Simulation summary

ordered W0.5Mo0.5S1.5Se0.5 in Pm was studied in PBE+D3(BJ), where its length of lattice vector a equals 5.507 Å, its cell parameter along the b axis equals 3.183 Å, its lattice parameter c equals 12.32 Å, its mass density equals 6.998 g/cc, its avg. NN distance r_NN equals 2.422 Å and its β (conventional cell) equals 90.03 deg.
Within WC, TiCrCSi in R3m is found to have an average DOS within approximately ±0.2 eV of the Fermi level of 0.964 states/eV per atom and an average Fermi velocity of 2.333 10⁵ m/s.
PbLu3S4 in Pm-3m was studied in r2SCAN meta-GGA, where its Hill-averaged Poisson ratio equals 0.295, its longitudinal wave velocity of the polycrystalline aggregate equals 4.158 km s⁻¹, its polycrystalline transverse sound velocity equals 2.241 km s⁻¹ and its Debye temperature Θ_D from the average sound velocity equals 269.5 K.
Si2GeSn in R3m (+0.5% uniaxial strain along [0001]) was studied in DFT (PBE), where its length of lattice vector a equals 4.110 Å, its lattice parameter c equals 20.45 Å, its mass density equals 4.121 g/cc, its avg. NN distance r_NN equals 2.479 Å, its shortest Ge–neighbor distance in the first coordination shell equals 2.423 Å and its longest center-to-vertex distance in the Ge coordination polyhedron equals 2.595 Å.
FeLuTe3 in Pm-3m was studied in AM05, where its average DOS within approximately ±0.2 eV of the Fermi level equals 1.284 states/eV per atom, its DOS spin polarization near E_F equals -51.98 % and its maximum spin magnetic moment on a single atom equals 2.379 Bohr magnetons.
Within HSE06@PBE, ordered Ge0.5Si2.5N4 in Pm is found to have a theoretical energy band gap of 5.44 eV.
wurtzite InAs in P6_3mc (biaxial ε_∥ = -3%, (0001) plane) was studied in PET-OMAD-S (machine-learned potential) (remark: without LO-TO splitting), where its highest optical phonon frequency at Γ equals 222 1/cm. When InAs (P63mc) is measured, the highest zone-centre phonon is 217.2 cm⁻¹ (nanostructure, 78 K, Raman scattering).
W3Hf3C5 in Cm was studied in vdW-DF2 (remark: doubtful: it includes the strain energy of another functional's geometry), where its ΔE_f equals -0.45 eV per atom.
Within DFT (PBE), NiCo2Ag in I4/mmm (in the unit cell of FeCo2Ni) is found to have a theoretical energy band gap of 0.00 eV.
ZrTa3WC5 in Cm (+1.5% biaxial strain in the (010) plane) was studied in MACE-MPA-0 (machine-learned potential), where its E(ε) − E(0) equals 10.41 meV per atom and its mean biaxial stress (tension positive) equals 9.598 GPa.
CuAu-I ordered In0.5Ga0.5As was studied in r2SCAN meta-GGA, where its theoretical direct band gap equals 0.322 eV. In the lab, In0.5Ga0.5As (alloy, F-43m) shows a band gap of 0.75 eV.
ZnCd2SeTe2 in P3m1 (biaxial ε_∥ = +0.75%, (0001) plane) was studied in DFT (PBEsol), where its min. optical phonon freq. at Γ (imag. as negative) equals 30.68 1/cm.
Ta2O5 in Pmm2 (+1.6% [010] uniaxial strain) was studied in DFT (PBE), where its E(ε) − E(0) equals 1.849 meV per atom and its uniaxial stress (+ tensile, − compressive) equals 2.631 GPa.
Within DFT (PBEsol), PbSnSi in P3m1 (in the unit cell of SnGeSi) is found to have an average DOS within approximately ±0.2 eV of the Fermi level of 0.601 states/eV per atom.
Within LAK, BaCl2 in P-62m (-3% [0001] uniaxial strain) is found to have a volume of 29.8 Å3/atom. As measured, unstrained BaCl2 (Fm-3m) has a volume of 32.95 Å³/atom (diffraction).
Within DFT (PBE), Ge3C in P63mc (+2.25% biaxial strain in the (0001) plane) is found to have a relative change in the (0001) interplanar spacing of -0.792 %.
Within PET-MAD-S 1.6 (machine-learned potential), InSc2YN4 in P4mm (biaxial ε_∥ = -0.75%, (001) plane) (remark: without LO-TO splitting) is found to have a highest optical phonon frequency at Γ of 599 1/cm.
InAgAsCl in P3m1 was studied in r2SCAN meta-GGA, where its theoretical energy band gap equals 0.74 eV.
ScNa3F6 in Fm-3m was studied in DFT (PBEsol) (remark: doubtful), where its directional harmonic mean hole mass ⟨1/m_h*⟩⁻¹ equals 3.713 m_0.
A two-dimensional crystal of ordered AsSeBr0.25Cl0.25I0.5 (ε = +2.25% along the shortest lattice translation, zero transverse strain) was studied in TPSS, where its ionization energy equals 5.43 eV.
GeSi5 in P3m1 (under 3 GPa) was studied in DFT (PBE), where its volume equals 20.2 Å3/atom.
TiSn2S3Se3 in P3m1 (-1.6% biaxial strain in the (0001) plane) was studied in rev-vdW-DF2, where its volume equals 22.8 Å3/atom.
RuCoGeSi in P4mm (biaxial ε_∥ = -1%, (110) plane) was studied in DFT-LDA, where its average DOS within approximately ±0.2 eV of the Fermi level equals 0.695 states/eV per atom, its average Fermi velocity equals 2.422 10⁵ m/s, its E(ε) − E(0) equals 3.640 meV per atom and its mean biaxial stress (tension positive) equals -4.914 GPa.
Ti3SiO8 in C2/m was studied in DFT (PBE), where its min. optical phonon freq. at Γ (imag. as negative) equals -175.1 1/cm, its average high-frequency dielectric constant equals 6.934 and its n_∞ (orientational average) equals 2.633.